spinel cobalt(II,III) sulfide by optB86b-vdW -> formation energy from the elements -0.53 eV per atom [observed: formation enthalpy -359.2 kJ/mol (298 K)]
P1 Rb1 Se6 (space group Pca21) by LDA -> computed E_g^dir 1.66 eV
LBO (LBO) (space group Pna21), geometry optimized with r2SCAN by HSE06 -> computed E_g^dir 8.35 eV [observed: optical gap 8.0 eV (single crystal, absorption edge at 155 nm)]
MgFe2O4 (space group Imma) by r²SCAN+D3, with HSE06's ε∞ (remark: D3 may have made this false) -> low-frequency dielectric constant 15.7 [observed: MgFe2O4 (Fd-3m): static permittivity 8.5 (298 K)]
cubic Laves phase yttrium dialuminide by r²SCAN+rVV10 -> cell parameter a 7.839 Å [observed: a = 7.86 Å (MgCu2 type (C15))]
2H-SnS2 (space group P-3m1) by r2SCAN -> isotropic shear modulus 16.8 GPa, isotropic Young's modulus 41.2 GPa, ν (polycrystalline) 0.227, stiffness matrix element C12 31.9 GPa, stiffness matrix element C13 4.9 GPa, stiffness matrix element C44 4.2 GPa
B2 LaAg by PET-OMat (a learned potential that was trained on PBE), at its own relaxed structure and not DFT's -> V/N 28.2 Å³/atom [observed: volume 26.58 Å³/atom (diffraction)]
HT-lithium cobaltate by vdW-DF3-opt2 -> V/N 8.0 Å³/atom [observed: volume 8.04 Å³/atom (298 K, diffraction)]
marcasite-type chromium diantimonide by BLYP (remark: in its own antiferromagnetic order) -> total magnetic moment per atom 0.00 μB per atom [observed: CrSb2 (I4/mcm): saturation moment per atom 0.4 μB (saturation moment)]
w-indium(III) nitride by HSE06+D3 -> highest Γ phonon frequency (with NAC) 632 1/cm [observed: zone-centre LO phonon 73 meV (wurtzite, 298 K)]
CeRu2Si2 (space group I4/mmm) by HSE06+D3 -> formation energy from the elements -1.12 eV per atom
orthorhombic CaCl2 (space group Pnnm) by revPBE+D3 -> computed E_g^dir 5.58 eV [observed: band gap 10.5 eV (single crystal, XPS and quantum yield)]
orthorhombic YFeO3 (space group Pnma) by HSE06 (remark: of the electrons alone, at long wavelengths) -> refractive index 2.23, linear birefringence 0.0506 [observed: size of the birefringence 0.034 (single crystal, n_a - n_b, light along c, wavelengths 1100-1800 nm; later compensator data somewhat smaller, polarization rotation spectrum)]
potassium hexaboride (KB6) (space group Pm-3m) by vdW-DF-cx -> cell parameter a 4.216 Å [observed: a = 4.232 Å]
D88 pentatitanium trisilicide by r²SCAN+D3 -> isotropic shear modulus 107 GPa, isotropic Young's modulus 262 GPa, ν (polycrystalline) 0.217, stiffness matrix element C11 314 GPa, stiffness matrix element C12 122 GPa, stiffness matrix element C13 56.7 GPa [observed: shear modulus 96 GPa (single crystal, Hill average of elastic constants measured by resonance), Young's modulus 225 GPa (Mn5Si3 type), Poisson's ratio 0.22 (hexagonal D88 (Mn5Si3 type), single crystal, derived from measured single-crystal elastic constants), C11 285 GPa (hexagonal Ti5Si3, 298 K), C12 106 GPa (single crystal, rectangular parallelepiped resonance), C13 53.4 GPa (single crystal, rectangular parallelepiped resonance)]
T1-pentamolybdenum trisilicide by r²SCAN+rVV10 -> cell parameter a 9.624 Å, lattice parameter c 4.884 Å [observed: a = 9.648, c = 4.913 Å (W5Si3 type)]